formula; symmetry; system; expt.; method; remark; result
dipotassium hexachlorotungstate; Fm-3m; -; -; PET-MAD-S 1.6 (machine-learned potential); -; volume 26 Å^3/atom
ordered Ta₀.₅Nb₀.₅W; P2/m; +3% [010] uniaxial strain, lateral dimensions fixed; -; GGA-PBE; -; "mean nearest-neighbour distance 2.805 Å; smallest first-neighbour distance of tantalum 2.810 Å; longest Ta bond length in the first coordination shell 2.857 Å"
SiO2; Pna21; -3% uniaxial strain along [001]; SiO2 (amorphous): electron mass = 0.5 m_e (film, tunnelling effective mass, thermally grown thin oxide, Fowler-Nordheim tunnelling); GGA-PBE; -; electron band mass 0.54 m_0
Si₄VW; Cmmm; -; -; PET-OMAD-S (machine-learned potential); -; formation energy from the elements -0.5 eV/atom
SnSSe; -; sheet, -2% biaxial strain in its plane; -; CHGNet 0.3.0 (machine-learned potential); -; lowest ω_opt(Γ) (< 0 if imaginary) 101.7 cm^-1
CuFeSi₂; Pmn2₁; -; -; rSCAN; -; "DOS near EF (about ±0.2 eV) 0.177 states/eV per atom; near-EF spin polarization 95.08 %; maximum local spin moment 1.205 μ_B"
C₂In₄Sn; R3m; +4.5% biaxial strain parallel to (0001), zero out-of-plane strain; -; rev-vdW-DF2; -; "mean nearest-neighbour distance 2.556 Å; smallest first-neighbour distance of tin 2.946 Å; longest Sn bond length in the first coordination shell 2.946 Å"
NbTi2Ni2Si3; Pm; -; -; LAK; -; volume 14 Å^3/atom
ordered PbGe₀.₅Si₀.₅O₄; Pmmm; -; -; GGA-PBEsol; -; "length of lattice vector a 3.086 Å; b 6.607 Å; unit-cell parameter c 6.798 Å; theoretical density 7.705 g/cm^3; mean nearest-neighbour distance 1.938 Å"
Co3Cu; I4/mmm; +1.6% biaxial strain in the (110) plane; -; PET-OMat-S (machine-learned potential); -; "elastic strain energy 5.803 meV atom⁻¹; mean in-plane stress σ∥ (positive = tensile) 5.187 GPa"
BiLi₂NbS₆; R-3; -; -; GGA-PBEsol; -; formation energy from the elements -0.6 eV/atom
Co2AgAl; P-6m2; -; -; MACE-MPA-0 (machine-learned potential); -; lowest ω_opt(Γ) (< 0 if imaginary) 70.12 cm^-1
HfTi3Nb2N6; P4/mmm; -; -; PET-OMat-S (machine-learned potential); -; volume 11 Å^3/atom
boron monoarsenide; P-6m2; -; BAs (zinc blende, F-43m): smallest direct gap = 4.12 eV (300 K, spectroscopic ellipsometry); rev-vdW-DF2; -; calculated min. direct gap 0.669 eV
elemental iron; Fm-3m; -; Fe (Im-3m): bulk modulus = 165 GPa; GGA-PBEsol; doubtful; bulk modulus B0 318 GPa
BaLaO₆Sn₂; R32; -; -; GGA-PBE; -; volume 15 Å^3/atom
Hg2Zn5S6Se; R3m; -; -; GGA-PBE; -; "theoretical density 5.286 g/cm^3; mean nearest-neighbour distance 2.398 Å; length of lattice vector a 3.965 Å; unit-cell parameter c 69.20 Å; average Hg-site bond length (4 nearest neighbors) 2.581 Å"
Cd₃Mg₃SeTe₅; P3m1; biaxial ε∥ = +1.2%, (10-10) plane; -; PET-MAD-S 1.6 (machine-learned potential); -; "elastic strain energy 1.734 meV atom⁻¹; mean in-plane stress σ∥ (positive = tensile) 0.680 GPa"
AlP₃Sb₂; P-6m2; -; -; TPSS; -; calculated band gap 0.0 eV
Fe₂La; Fd-3m; spin-polarized, FM; -; LDA; -; "DOS near EF (about ±0.2 eV) 1.182 states/eV per atom; near-EF spin polarization -40.41 %; maximum local spin moment 1.713 μ_B"
Ti2N2S; Cmc21; -; -; GGA-PBE; -; calculated band gap 1.4 eV
Al₂CoCu; Pmc2₁; -; -; GGA-PBEsol; -; "theoretical density 5.943 g/cm^3; mean nearest-neighbour distance 2.444 Å; length of lattice vector a 4.026 Å; b 5.025 Å; unit-cell parameter c 4.875 Å; average Cu-site bond length (11 nearest neighbors) 2.562 Å"
L12 HfRh₃; -; biaxial ε∥ = -2.4%, (001) plane; unstrained HfRh3 (Pm-3m): volume = 14.96 Å³/atom (diffraction); r²SCAN; -; volume 15 Å^3/atom
AuGaSeTe; R3m; -; -; GGA-PBEsol; -; formation energy from the elements -0.2 eV/atom
BeLiP; P4/nmm; biaxial ε∥ = +1.5%, (001) plane; -; GGA-PBE; -; "elastic strain energy 2.906 meV atom⁻¹; mean in-plane stress σ∥ (positive = tensile) 2.405 GPa"
ordered Si₀.₅Ge₂.₅N₄; Pm; +3% biaxial strain parallel to (001), zero out-of-plane strain; -; GGA-PBEsol; -; electron band mass 0.25 m_0
AgLi₂O₄Ta; P-6m2; -; -; GGA-PBEsol; -; DOS near EF (about ±0.2 eV) 0.187 states/eV per atom
AgF₄Sc; R-3m; -; -; GGA-PBE; -; calculated band gap 2.5 eV
Mn₃NRh; Pm-3m; -; -; SevenNet-0 (machine-learned potential); -; formation energy from the elements -0.2 eV/atom
Ge₂InSbSe₅; P3m1; -; -; r2SCAN+rVV10; -; "theoretical density 5.817 g/cm^3; mean nearest-neighbour distance 2.706 Å; length of lattice vector a 3.962 Å; unit-cell parameter c 32.63 Å; average first-shell bond length around the Se site 2.844 Å"
CaI₂Li₄Se₂; P4/mmm; -; -; GGA-PBEsol; -; ε(0) 11
Mn4SeTe3; Pmm2; +5.4% shear strain between [100] and [001]; -; vdW-DF-cx; -; magnetization M 0.0 μB/atom